Calculated properties

formula  symmetry  system  lab value  functional  remark  result
L12 Pt$_{3}$Co  -  Ni$_{\mathrm{Pt}}$, 1 of 24 replaced  -  PBEsol  -  N(E) within ~0.4 eV of E$_{F}$ 1.320 states/eV per atom; degree of spin polarisation around E$_{F}$ -45.25 %; largest single-site spin moment (m$_{max}$) 1.910 μ_B
SrPdIn4  P21/m  -  -  r2SCAN+rVV10  -  N(E) within ~0.4 eV of E$_{F}$ 0.367 states/eV per atom
orthorhombic MoV  #59  -  -  r²SCAN  -  N(E) within ~0.4 eV of E$_{F}$ 0.829 states/eV per atom
Cu7Al  Fm-3m  Zn substituting for Al, 1 in 4  -  BEEF-vdW  -  N(E) within ~0.4 eV of E$_{F}$ 0.289 states/eV per atom
monoclinic CoMnP$_{6}$  #12  -  -  PBEsol  -  N(E) within ~0.4 eV of E$_{F}$ 0.417 states/eV per atom; degree of spin polarisation around E$_{F}$ -72.50 %; largest single-site spin moment (m$_{max}$) 1.674 μ_B
A15 V$_{3}$Sb  -  Ga$_{\mathrm{Sb}}$, 1 of 8 replaced  -  PBEsol  -  N(E) within ~0.4 eV of E$_{F}$ 1.030 states/eV per atom
monoclinic Au$_{8}$Ni$_{4}$Ca  #12  Ga$_{\mathrm{Au}}$ (14-fold site), 1 of 16 replaced  -  HSE06  -  N(E) within ~0.4 eV of E$_{F}$ 0.394 states/eV per atom
hexagonal PdVS$_{2}$  #187  Va$_{\mathrm{Pd}}^{0}$, 36-atom supercell  -  HSE06  -  N(E) within ~0.4 eV of E$_{F}$ 0.421 states/eV per atom
cubic ZnNi$_{4}$Mg  #216  Ga$_{\mathrm{Zn}}$, 1 of 4 replaced  -  LDA  -  N(E) within ~0.4 eV of E$_{F}$ 0.961 states/eV per atom
monoclinic Pd$_{8}$Si$_{2}$P  #12  -  -  HSEsol  -  N(E) within ~0.4 eV of E$_{F}$ 0.254 states/eV per atom
hexagonal Ni$_{6}$LaGe$_{4}$  #187  -  -  PBEsol  -  N(E) within ~0.4 eV of E$_{F}$ 0.592 states/eV per atom
UNi₂P₂  #139  Cu(Ni) defect, 1 in every 10 substituted  -  HISS  -  N(E) within ~0.4 eV of E$_{F}$ 0.324 states/eV per atom; degree of spin polarisation around E$_{F}$ 8.62 %; total spin moment per cell 12.94 μ_B; largest single-site spin moment (m$_{max}$) 2.030 μ_B
orthorhombic Co$_{2}$Sc$_{5}$As  #69  P$_{\mathrm{As}}$, 1 of 4 replaced  -  r2SCAN+SOC  -  N(E) within ~0.4 eV of E$_{F}$ 0.949 states/eV per atom
monoclinic PbSnFe$_{10}$  #12  -  -  PBEsol  -  N(E) within ~0.4 eV of E$_{F}$ 0.889 states/eV per atom; degree of spin polarisation around E$_{F}$ -8.12 %; largest single-site spin moment (m$_{max}$) 2.486 μ_B; mixing energy relative to Fe$_{5}$Sn and Fe$_{5}$Pb in the Cmmm structure 3.040 meV per atom
hexagonal Ir$_{3}$Mo  #194  Mn$_{\mathrm{Mo}}$, 1 of 6 replaced  -  HSE06  -  N(E) within ~0.4 eV of E$_{F}$ 0.380 states/eV per atom; degree of spin polarisation around E$_{F}$ 5.55 %; total spin moment per cell 4.677 μ_B; largest single-site spin moment (m$_{max}$) 4.217 μ_B
monoclinic Nb$_{6}$Si$_{5}$  #15  Ta$_{\mathrm{Nb}}$ (8-fold site), 1 of 24 replaced  -  r²SCAN  -  N(E) within ~0.4 eV of E$_{F}$ 0.494 states/eV per atom
orthorhombic AlAuCa  #62  Al$_{\mathrm{Ca}}^{0}$, 24-atom supercell  -  HSE06  -  N(E) within ~0.4 eV of E$_{F}$ 0.353 states/eV per atom
trigonal AlMn$_{8}$CrTa$_{2}$  #156  Va$_{\mathrm{Ta}}^{0}$ (next to 3 Al, 12 Mn and 1 Ta), 36-atom supercell  -  r²SCAN  doubtful  N(E) within ~0.4 eV of E$_{F}$ 0.942 states/eV per atom; degree of spin polarisation around E$_{F}$ 2.90 %; total spin moment per cell 24.23 μ_B; largest single-site spin moment (m$_{max}$) 2.960 μ_B
hexagonal AuLaGe  #187  As$_{\mathrm{Ge}}$, 1 of 12 replaced  -  HISS  -  N(E) within ~0.4 eV of E$_{F}$ 0.395 states/eV per atom
tetragonal GaIr$_{4}$La$_{2}$Si$_{3}$  #115  -  -  mBEEF  -  N(E) within ~0.4 eV of E$_{F}$ 0.532 states/eV per atom
Hf5GaSb3  P63/mcm  Al substituting for Ga, 1 in 4  -  HSE06  -  N(E) within ~0.4 eV of E$_{F}$ 0.330 states/eV per atom
tetragonal InAg$_{12}$Au$_{3}$  #123  Kr$_{\mathrm{i}}^{0}$, 32-atom supercell  -  BEEF-vdW  -  N(E) within ~0.4 eV of E$_{F}$ 0.258 states/eV per atom
cubic AgNi$_{4}$Zr  #216  Va$_{\mathrm{Ag}}^{0}$, 24-atom supercell  -  PBEsol  -  N(E) within ~0.4 eV of E$_{F}$ 0.805 states/eV per atom
monoclinic AlGa$_{2}$NAs$_{2}$  #8  Va$_{\mathrm{As}}^{0}$ (next to 1 Al and 3 Ga), 36-atom supercell  -  r2SCAN+D4  -  N(E) within ~0.4 eV of E$_{F}$ 0.089 states/eV per atom
trigonal AlIn$_{3}$N$_{3}$P  #156  -  -  LDA  -  N(E) within ~0.4 eV of E$_{F}$ 0.089 states/eV per atom
monoclinic In$_{5}$Pt$_{11}$  #10  Va$_{\mathrm{Pt}}^{0}$ (site 6 of 7), 32-atom supercell  -  r²SCAN  -  N(E) within ~0.4 eV of E$_{F}$ 0.416 states/eV per atom
rhombohedral ZrHf$_{2}$Al$_{4}$C$_{6}$  #160  Zr$_{\mathrm{Hf}}^{0}$ (site 1 of 2), 52-atom supercell  -  mBEEF  -  N(E) within ~0.4 eV of E$_{F}$ 0.119 states/eV per atom
monoclinic niobium disulfide  #8  -  -  LDA  -  N(E) within ~0.4 eV of E$_{F}$ 0.726 states/eV per atom
trigonal Al$_{3}$CrHf$_{3}$Ge$_{2}$  #157  -  -  PBEsol  -  N(E) within ~0.4 eV of E$_{F}$ 0.522 states/eV per atom
Ni2AuSn4  R-3m  As substituting for Au, 1 in 4  -  MS1  -  N(E) within ~0.4 eV of E$_{F}$ 0.375 states/eV per atom
hexagonal Ga$_{3}$Zr$_{5}$O  #193  Hf$_{\mathrm{Zr}}$ (17-fold site), 1 of 20 replaced  -  r²SCAN  -  N(E) within ~0.4 eV of E$_{F}$ 0.545 states/eV per atom
hexagonal Mn$_{6}$ZrGe$_{6}$  #191  -  ordered moment = 2.06 μB (for Mn, 300 K, neutron powder diffraction)  OFR2  -  N(E) within ~0.4 eV of E$_{F}$ 0.445 states/eV per atom; degree of spin polarisation around E$_{F}$ 5.63 %; largest single-site spin moment (m$_{max}$) 2.159 μ_B